First-principles data

formula & space group & case & functional & remark & result & measured \\
\hline
Ga$_2$LuAlO$_6$ & R3 & - & MACE-MPA-0 (machine-learned potential) & - & isotropic shear modulus μ (Hill approximation) 76.91 GPa; polycrystalline Young's modulus (Hill) 201.5 GPa; elastic modulus C$_{11}$ 325.6 GPa; elastic modulus C$_{12}$ 162.1 GPa; elastic modulus C$_{13}$ 100.2 GPa; elastic modulus C$_{33}$ 246.9 GPa & - \\
Ag$_2$S & Cmcm & - & LDA & - & mean atomic volume 18.3 Å^3/atom & Ag2S (P21/c): volume = 18.90 Å³/atom (diffraction) \\
WMo$_3$S$_4$Te$_4$ & P3m1 & ε_[11-20] = -2.25%, uniaxial & rev-vdW-DF2 & - & a 3.344 angstrom; unit-cell edge length c 26.70 angstrom; calculated density 7.232 g cm⁻³; average nearest-neighbor distance 2.547 angstrom; minimum first-shell distance around S 2.420 angstrom; first-shell S bond distance (max.) 2.463 angstrom & - \\
NiMn & P4/mmm & ε_[001] = -1.5%, uniaxial & r²SCAN & - & largest atomic spin magnetic moment 3.332 μB & - \\
CoFePtNi & Pmmm & - & LDA (VWN) & doubtful & mean Fermi speed 3.155 10⁵ m/s & - \\
PbSi$_3$Ge$_4$ & Cm & - & PET-MAD-S 1.6 (machine-learned potential) & - & lowest zone-center optical phonon frequency (negative if imaginary) 43.02 cm-1 & - \\
CsKF$_2$ & P4/mmm & - & GGA-PBE & - & calculated energy band gap 4.97 eV & - \\
Hf$_2$TiCN$_2$ & Imm2 & ε$_{biax}$ = +1.5% in the (001) plane & r²SCAN & - & mean atomic volume 11.5 Å^3/atom & - \\
ZnGa2Se2Te2 & C2 & - & SevenNet-l3i5 (machine-learned potential) & - & lowest zone-center optical phonon frequency (negative if imaginary) 62.76 cm-1 & - \\
AgGaTe2 & I-42d & - & GGA-PBE & - & a 6.392 angstrom; unit-cell edge length c 12.32 angstrom; calculated density 5.709 g cm⁻³; average nearest-neighbor distance 2.707 angstrom & a = 6.301, c = 11.96 Å (chalcopyrite, 298 K), density = 6.05 g/cm³ (chalcopyrite, X-ray) \\
Hf$_2$NbCN$_2$ & Immm & - & WC & - & DOS near E$_F$ (about ±0.2 eV) 0.309 states/eV per atom & - \\
TaMo2ReS8 & Pmm2 & - & r2SCAN+D3(BJ) & - & mean atomic volume 17.9 Å^3/atom & - \\
Cu$_3$S$_2$Se & P-6m2 & ε_[0001] = +2.4%, uniaxial & GGA-PBEsol & - & a 3.780 angstrom; unit-cell edge length c 16.95 angstrom; calculated density 5.282 g cm⁻³; average nearest-neighbor distance 2.248 angstrom; minimum first-shell distance around S 2.183 angstrom; first-shell S bond distance (max.) 2.354 angstrom & - \\
MgAg & R-3m & - & LDA & - & mean atomic volume 17.4 Å^3/atom & MgAg (Pm-3m): volume = 18.00 Å³/atom (diffraction) \\
Co9S8 & Fm-3m & -3% uniaxial strain along [001], other dimensions held & LDA & - & DOS near E$_F$ (about ±0.4 eV) 0.357 states/eV per atom; strain energy per atom 11.56 meV atom⁻¹; tension-positive uniaxial stress -10.15 GPa & - \\
MgHgBr$_4$ & P-4m2 & - & GW (G₀W₀@LDA) & - & calculated smallest direct gap 3.440 eV & - \\
Ag$_6$TeSe$_5$ & P3m1 & ε_[0001] = -1.5%, uniaxial & GGA-PBEsol & - & average transverse strain 0.481 % & - \\
ScAlO$_3$ & Cm & - & r²SCAN & doubtful & conduction-band effective mass 1.65 m0 & - \\
CrMoC$_2$ & R-3m & - & GGA-PBE & - & a 3.032 angstrom; unit-cell edge length c 14.48 angstrom; calculated density 7.428 g cm⁻³; average nearest-neighbor distance 2.106 angstrom; minimum first-shell distance around Mo 2.170 angstrom; first-shell Mo bond distance (max.) 2.170 angstrom & - \\
ThIrPb & P-62m & - & GGA-PBEsol & - & mean atomic volume 22.9 Å^3/atom & - \\
MnFe2CoPd2 & P2/m & on the lattice of MnFe2CoNi2 & GGA-PBE & - & average nearest-neighbor distance 2.405 angstrom; mean Pd-site bond distance (CN = 13) 2.624 angstrom & - \\
K$_4$PbO$_4$ & P-1 & at a pressure of 1.5 GPa & HSE06@PBE & - & calculated smallest direct gap 3.326 eV & - \\
Ti2Ag & I4/mmm & - & GGA-PBEsol & without LO-TO splitting & highest-frequency Γ mode without LO–TO splitting 300 cm-1 & - \\
Sb$_2$GeO$_5$ & Cmc2$_1$ & shear strain of +1.5% between the [100] and [001] directions & GGA-PBE & - & calculated smallest direct gap 2.335 eV & - \\
Co4GeSi3 & R3 & at 5 GPa & r²SCAN & - & mean atomic volume 10.7 Å^3/atom & - \\
Sr$_2$FeAl$_3$O$_8$ & P2$_1$ & - & r²SCAN & - & net magnetization 0.36 μB per atom & - \\
ScIn$_2$AlO$_6$ & R3 & ε_[0001] = +2%, uniaxial & MACE-MPA-0 (machine-learned potential) & - & mean atomic volume 11.7 Å^3/atom & - \\
In4GaAlAs6 & P3m1 & - & LDA & doubtful: it includes the strain energy of another functional's geometry & E$_{form}$ -0.26 eV per atom & - \\
β-AuCd & - & - & LDA & - & mean atomic volume 17.7 Å^3/atom & volume = 18.30 Å³/atom (diffraction) \\
Ge$_3$Si$_7$ & Imm2 & - & Tersoff (force field) & - & isotropic shear modulus μ (Hill approximation) 54.71 GPa; polycrystalline Young's modulus (Hill) 136.7 GPa; ν$_H$ 0.249; empirical-model Hv 8.262 GPa; longitudinal sound velocity v$_l$ (polycrystalline) 7.027 km s⁻¹; polycrystalline transverse sound velocity 4.063 km s⁻¹ & - \\
Sc$_3$InN$_4$ & Cmmm & - & GGA-PBE & doubtful: it includes the strain energy of another functional's geometry & relative energy taking the C2/m atomic ordering with 46% unlike-species pairs as zero -7.153 meV atom⁻¹ & - \\
W$_4$Se$_3$Te$_5$ & Pm & - & LDA & - & DOS near E$_F$ (about ±0.4 eV) 0.274 states/eV per atom & - \\